With DFT-PBE, we obtain for Al1 In1 N2 [P3m1, trigonal] ((0001) biaxial strain, ε = -1.6%) an E(ε) − E(0) of 7.189 meV per atom and a mean biaxial stress (tension positive) of -5.192 GPa.

With DFT-PBEsol, we obtain for fluorite-type PtGa2 [Fm-3m, cubic] ((110) biaxial strain, ε = -1%) an average DOS within approximately ±0.2 eV of the Fermi level of 0.373 states/eV per atom, a mean Fermi velocity ⟨vF⟩ of 10.63 10⁵ m/s, a direction-averaged Drude plasma frequency of 8.311 eV, a bulk resistivity × MFP, directional mean of 8.035 10⁻¹⁶ Ω m² and a mean biaxial stress (tension positive) of -1.558 GPa.

Calculations on Nb1 Rh3 [Pm-3m, cubic] with PET-OMAD-S (machine-learned potential) yield a G_Hill of 145.6 GPa, an E_VRH of 365.5 GPa, a stiffness matrix element C11 of 390.5 GPa, a stiffness matrix element C12 of 178.4 GPa, a stiffness matrix element C44 of 179.9 GPa and a Poisson's ratio (Voigt–Reuss–Hill average) of 0.256.

Calculations on Ba1 Ge1 [Cmcm, orthorhombic] with DFT-PBEsol yield a volume per atom of 31.7 Å3/atom. In experiments on it, the volume is 32.45 Å³/atom (diffraction).

With PET-OMAD-S (machine-learned potential), we obtain for Cd4TeSe3 [Cm] a bulk modulus B of 47 GPa.

Calculations on In1 P1 S4 [I-4, tetragonal] with PET-OMat-S+D3(BJ) (machine-learned potential) yield a stiffness matrix element C44 of 21.78 GPa, a Poisson's ratio (Voigt–Reuss–Hill average) of 0.277, a polycrystalline longitudinal sound velocity of 3.474 km/s, an isotropic aggregate VS of 1.930 km/s and a ΘD (elastic) of 223.1 K. In the lab, it shows a C44 of 22.8 GPa (Brillouin scattering).

Calculations on As1 Ga1 with CHGNet 0.3.0+D3(BJ) (machine-learned potential) yield a volume per atom of 22.4 Å3/atom. Measurements on As1 Ga1 (F-43m) find a volume of 22.59 Å³/atom (diffraction).

With PET-OMAD-S (machine-learned potential), we obtain for W2 Zr1 [Fd-3m, cubic] a volume per atom of 18.2 Å3/atom. In the lab, it shows a volume of 18.51 Å³/atom (diffraction).